| Compound | Space group | System | Functional | Remark | Result | experiment |
|---|---|---|---|---|---|---|
| CuAg₂Ir₉ | Pm | - | PBEsol | - | E_form 0.2 eV atom⁻¹ | - |
| EuCa | P6̄m2 | (112̄0)-oriented surface, 11.7 Å film | PBE | - | net magnetic moment μ 3.8 μB/atom | - |
| SnGeSe2 | P21/m | - | optB88-vdW | - | calculated bandgap energy 0.7 eV | - |
| Cu2O | Pn-3m | (111) surface, 10.0 Å film | HSE03 | - | calculated direct gap E_g,dir 1.583 eV | bulk Cu2O (cuprite, Pn-3m): band gap = 2.0 eV |
| rhombohedral graphite (C) | R-3m | sheet, 5 layers | rev-vdW-DF2 | - | workfunction 4.4 eV | C (graphene, P63/mmc): work function = 4.6 eV (monolayer) |
| PdPtSi₂ | Pmc2₁ | (0 1 0)-oriented surface, 6.1 Å film | revPBE | - | workfunction 4.6 eV | - |
| NbTi₇N₈ | C2/m | V_N (q = 0) (site 3 of 4), 32-atom cell | optB88-vdW | - | N(E) within ~0.4 eV of E_F 0.424 states/eV per atom | - |
| HgTe | - | thin (110)-oriented layer, about 7 Å thick, with S for the outermost Te | LDA | - | EA 5.5 eV | - |
| SnCdTe₂ | R3̄m | (112̄0)-oriented surface, 6.7 Å film | PBE | - | specific surface energy 0.3 J/m^2 | - |
| HfZr4Ta2N7 | C2/m | - | PBEsol | doubtful: it includes the strain energy of another functional's geometry | E_form -1.7 eV atom⁻¹ | - |
| KAu5 | P6/mmm | Ba substituting for K, 1 in 6 | PBE | - | substitution energy -1.4 eV | - |
| WSi₂ | Immm | Zn_Si, under -0.5% of biaxial strain in the (100) plane, 1 in 18 | PBEsol | doubtful | N(E) within ~0.4 eV of E_F 0.216 states/eV per atom | - |
| GeSiO4 | P21/c | (010) surface, 8.7 Å film | SevenNet-0+D3(BJ) (machine-learned potential) | - | specific surface energy 1.3 J/m^2 | - |
| Co5Ni3Ge5Si3 | Pm | - | SevenNet-0 (machine-learned potential) | - | E_form -0.4 eV atom⁻¹ | - |
| Mg4ZnO5 | R-3m | Cl substituting for O (site 3 of 3), 1 in 20 | HSEsol | - | calculated largest energy gap near the Fermi level 3.598 eV; calculated E_gap (HOMO-LUMO) 0.000 eV | - |
| BiTeI | P3m1 | V_Bi (q = 0), 27-atom cell | r²SCAN+D3(BJ) | - | mean outward relaxation of the nearest neighbours around the defect 0.002 Å; max. displacement of host atoms 0.060 Å | - |
| WTaS₄ | Cm | ultrathin sheet, 1 layer | PBE+D3(BJ) | - | workfunction 5.8 eV | - |
| Al₃GaIn₂Sb₆ | Cm | - | r2SCAN | - | average volume per atom 31 Å³ per atom | - |
| GeSi₃O₈ | Cmmm | Liᵢ (q = 0), 24-atom cell, from the pure elements | PBEsol | - | E_form 2.7 eV | - |
| Ag₂ClBr | R3̄m | Zn_Ag, under -1.5% of biaxial strain in the (0001) plane ({111} on the underlying cubic axes), 25% Zn | HSE06+D3(BJ) | doubtful | net spin magnetisation per cell 0.497 Bohr magnetons; largest single-site spin moment (m_max) 0.197 Bohr magnetons | - |
| In5P4As | Imm2 | (100) surface, 8.5 Å film | PBE | - | nearest-neighbor distance averaged over all atoms 2.565 Å; z_max − z_min of the slab's atomic positions 7.151 Å; separation of the closest pair of atoms 2.546 Å | - |
| MnRhS₄ | P2₁/c | (0 1 0)-oriented surface, 8.2 Å film | vdW-DF-C09 | doubtful | N(E) within ~0.2 eV of E_F 0.417 states/eV per atom | - |
| Al₃GaPSbAs₂ | Amm2 | - | PBE | - | bulk modulus B 64 GPa | - |
| SnCd₄SiO₈ | P2/m | - | PBEsol | doubtful | harmonic mean of the directional hole effective masses 5.046 m_0 | - |
| CsRb3F4 | Pm-3m | - | r2SCAN | - | average volume per atom 24 Å³ per atom | - |
| kyanite (Al₂SiO₅) | P1̄ | V_O (q = 0) (site 3 of 10), 32-atom cell, from the pure elements | vdW-DF | doubtful: it includes the strain energy of another functional's geometry | E_form 5.9 eV | - |
| NiPt | R-3m | - | PBE | - | net magnetic moment μ 0.5 μB/atom | NiPt (disordered, Fm-3m): saturation moment per atom = 0.25 μB (disordered, vibrating sample magnetometer) |
| HfRbCsF₆ | P3m1 | - | HSE06 | doubtful: it includes the strain energy of another functional's geometry | formation energy referenced to the P3̄m1 phases of Cs₂HfF₆ and Rb₂HfF₆ 4.631 meV/atom | - |
| Nb₂CAs MAX phase | - | Asᵢ (q = 0), 32-atom cell | r2SCAN | - | N(E) within ~0.4 eV of E_F 0.374 states/eV per atom | - |
| Fe₄Mn₃ | R3̄m | (0001)-oriented surface, 11.2 Å film | optB86b-vdW | doubtful | net magnetic moment μ 1.0 μB/atom | - |
| SnSi2O6 | C2/c | - | rigid-ion Morse (force field) | - | average volume per atom 12 Å³ per atom | - |
| tetragonal rutile VO₂ | - | (0 0 1)-oriented surface, 4.2 Å film | PBE | - | N(E) within ~0.2 eV of E_F 0.299 states/eV per atom; spin polarisation in the vicinity of the Fermi level 99.45 %; largest single-site spin moment (m_max) 0.899 Bohr magnetons | - |